DFT-PBEsol predicts that Li2HOI [Pnma] (+1.8% shear, axes [100] and [010]) has a calculated smallest direct gap of 4.244 eV. PBE0@PBE predicts that Ge3C5 [Cm] (remark: doubtful: the step to a band edge, which was taken from another method's bands, may not hold here) has a calculated smallest direct gap of 1.581 eV. GLLB-SC predicts that Al7Te10 [R32] (biaxially strained by -0.5% in the (10-10) plane) has a calculated smallest direct gap of 2.807 eV. DFT-HSE06 gives CdSn3O4 [P4mm] (at the lattice parameters of MgSn3O4) a calculated smallest direct gap of 1.718 eV. HSE06@PBE gives SnSi5C6 [C2] (at 5 GPa) a calculated smallest direct gap of 2.354 eV. GLLB-SC predicts that Zn3S2Se [P3m1] (biaxially strained by +2.4% in the (0001) plane) has a calculated smallest direct gap of 2.618 eV. HSE06@PBE gives Rb2TeCl3Br3 [R3m] (+3% uniaxial strain along [11-20]) a calculated smallest direct gap of 3.156 eV. DFT (LDA) predicts that Pb2ZrTiO6 [P4mm] (uniaxial strain ε = -2% along [110]) has a calculated smallest direct gap of 2.127 eV. DFT-PBE gives goethite (HFeO2) [Pnma] (+1% biaxial strain in the (010) plane) a calculated smallest direct gap of 0.404 eV. In experiments on unstrained LaGaO3 (Pnma), the band gap is 4.4 eV. revTPSS predicts that rhombohedral LaGaO3 [R-3c] (biaxially strained by +1.2% in the (0001) plane) has a calculated smallest direct gap of 3.299 eV. DFT-PBE gives TlSbO3 [R-3] a calculated smallest direct gap of 2.553 eV. revPBE predicts that cubic perovskite CsCdF3 [Pm-3m] (biaxially strained by +1% in the (001) plane) has a calculated smallest direct gap of 4.577 eV. DFT (LDA) predicts that Ba2HfZrO6 [P4/mmm] has a calculated smallest direct gap of 3.375 eV. GW (G₀W₀@LDA) predicts that perovskite KMgF3 [Pm-3m] has a calculated smallest direct gap of 11.99 eV. In experiments on InGaO3 (β-Ga2O3 type, C2/m), the band gap is 3.3 eV (approximate). PBE+D3 gives InGaO3 [Cm] a calculated smallest direct gap of 1.145 eV. DFT-PBEsol gives Ge5SiN8 [F-43m] (-1% biaxial strain in the (001) plane) a calculated smallest direct gap of 1.834 eV. As measured, unstrained BaZrO3 (cubic perovskite, Pm-3m) has a smallest direct gap of 4.86 eV (UV-visible transmittance). PBE0@PBE gives cubic perovskite BaZrO3 (+2.4% [111] uniaxial strain, lateral dimensions fixed) a calculated smallest direct gap of 5.885 eV. Experimentally, Si (Fd-3m) has a smallest direct gap of 3.4 eV (300 K). HSE06@PBE gives hexagonal diamond Si [P63/mmc] a calculated smallest direct gap of 1.681 eV. PBE+D3(BJ) gives InAlO3 [R3c] (biaxially strained by +1.5% in the (0001) plane) a calculated smallest direct gap of 2.098 eV. optB88-vdW gives YScO3 [R-3c] (at 3 GPa) a calculated smallest direct gap of 3.821 eV. DFT-PBE gives BiAlO3 [R3m] a calculated smallest direct gap of 3.016 eV. Experimentally, SrCl2 (Fm-3m) has a band gap of 7.5 eV (Cl K and L2). DFT-PBEsol gives SrCl2 [Pnnm] a calculated smallest direct gap of 5.256 eV. When unstrained Si3N4 (P31c) is measured, the optical gap is 5.6 eV (powder, diffuse reflectance edge). GFN1-xTB (tight binding) gives alpha-Si3N4 [P31c] (biaxially strained by +1% in the (11-20) plane) a calculated smallest direct gap of 4.760 eV. DFT-PBEsol gives SnGe3S2Se2 [Pm] (uniaxial strain ε = -2.4% along [010]) a calculated smallest direct gap of 0.959 eV. r2SCAN+rVV10 gives Sn2WSiO8 [R3m] a calculated smallest direct gap of 2.592 eV. In the lab, AgGaO2 (β, cristobalite structure, Pna21) shows a band gap of 2.18 eV. vdW-DF-cx gives 2H-AgGaO2 a calculated smallest direct gap of 1.663 eV. DFT-HSE06 predicts that LaOCl [P4/nmm] has a calculated smallest direct gap of 5.592 eV. Experiment gives MgNb2O6 (Pbcn) an optical gap of 4.2 eV (single crystal, 15 K, optical absorption edge). DFT-HSE06 gives MgNb2O6 [P42/mnm] a calculated smallest direct gap of 3.564 eV. HSE06@PBE gives Ge2SiN4 [Cc] (biaxially strained by -1.2% in the (001) plane) a calculated smallest direct gap of 4.408 eV. BLYP gives CaCdZnS3 [P3m1] (biaxially strained by -1% in the (0001) plane) a calculated smallest direct gap of 1.486 eV. Measurements on Ga4PAs3 (alloy, F-43m) find a band gap of 1.72 eV (film, photoluminescence). PBE0@PBE predicts that Ga4PAs3 [Amm2] (+3% biaxial strain in the (001) plane, other dimensions held) has a calculated smallest direct gap of 1.621 eV. PBE0 gives ScInO3 [R32] (biaxially strained by +2% in the (0001) plane) a calculated smallest direct gap of 5.092 eV.